Computed values

revTPSS predicts that orthorhombic platinum silicide in Pnma, No. 62 has a formation enthalpy of -0.7 eV/atom. When PtSi (Pnma) is measured, the formation enthalpy is -120 kJ/mol (298.15 K).
PBE+D3(BJ) gives trigonal ZrGeS3Se in P3m1, No. 156 a formation enthalpy of -0.9 eV/atom.